Computed values

AsNb₂P [Imm2, no. 44] | optB88-vdW | volume 17.1 Å³ per atom
GeO₈Si₃ [Immm, no. 71] | SevenNet-l3i5 (machine-learned potential) | volume 8.4 Å³ per atom
4H-CSi [P6₃mc, no. 186], at a pressure of 12 GPa | PET-MAD-S 1.6+D3(BJ) (machine-learned potential) | volume 9.7 Å³ per atom [measured: CSi (R3m) at ambient pressure: volume = 10.36 Å³/atom (diffraction)]
BGaTi₂ [P6₃/mmc, no. 194] | PBEsol | volume 14.4 Å³ per atom
Bi₂Cr₃Fe₃ [P-6m2, no. 187] | PBE | volume 16.1 Å³ per atom
Al₅BN₃P₃ [Cm, no. 8] | PBE | volume 14.2 Å³ per atom
HgMgSe₂ [P-4m2, no. 115] | r2SCAN | volume 27.8 Å³ per atom
Hf₄N₃ [I4/mmm, no. 139], (001) in-plane biaxial strain of -1% | r2SCAN | volume 13.1 Å³ per atom
Cd6S3SeTe2 [P3m1], -0.75% uniaxial strain along [11-20] | PET-OMAD-S (machine-learned potential) | volume 28.2 Å³ per atom
CdMg₂Te₄Zn [R3m, no. 160] | LDA | volume 31.6 Å³ per atom
Cu₃Mn₄O₁₂Tm [Im-3, no. 204] | PBE+U | volume 10.1 Å³ per atom
spinel CdAl2O4 [Fd-3m] | RPBE | volume 11.1 Å³ per atom
Al4PAs2Sb [Amm2] | GFN1-xTB (tight binding) | volume 22.4 Å³ per atom
Si₁₁Sn [C222, no. 21] | PET-MAD-S 1.6 (machine-learned potential) | volume 16.4 Å³ per atom
CoRh [R-3m, no. 166], at a pressure of 4 GPa | PET-OMat-S (machine-learned potential) | volume 12.3 Å³ per atom
MnV [Pm-3m, no. 221] | CHGNet 0.3.0 (machine-learned potential) | volume 11.9 Å³ per atom [measured: volume = 12.19 Å³/atom (diffraction)]